First-principles data

- cubic K3Sb (space group Fm-3m): GGA-PBEsol cell volume per atom 36.7 Å³/atom [experiment: volume = 38.29 Å³/atom (diffraction)]